Computed values

C2H8MnN2O4Te2 (P21/c), at 8 GPa by r²SCAN+rVV10 → hole mass (harmonic mean over directions) 0.715 m_e, largest spin moment on one atom 4.227 μB
UAl2 (Fd-3m) by PET-OMat-S (machine-learned potential) → volume 19.2 Å³ per atom
RuPt₂Ni₂Ga₅ (P4mm) by TM (remark: doubtful: it includes the strain energy of another functional's geometry) → formation energy -0.50 eV per atom
CoRh₃As₄S₄ (R3) by PBEsol → mean electron effective mass 0.51 electron masses
BaSrTaNbO₆ (F4̄3m) by LDA → density of states within about 0.2 eV of the Fermi level 0.242 states/eV per atom
ZrNi₂In₅ (I4/mmm), +1.5% equibiaxial strain in (001) by HSE06 → density of states within about 0.2 eV of the Fermi level 0.280 states/eV per atom
Bi₂YInO₆ (Pc), -1.2% equibiaxial strain in (001) by r2SCAN → mean electron effective mass 1.19 electron masses
B19 TiAu (Pmma), at 10 GPa by MACE-MPA-0 (machine-learned potential) → volume 16.0 Å³ per atom [lab value: TiAu (Pm-3m) at ambient pressure: volume = 17.23 Å³/atom (diffraction)]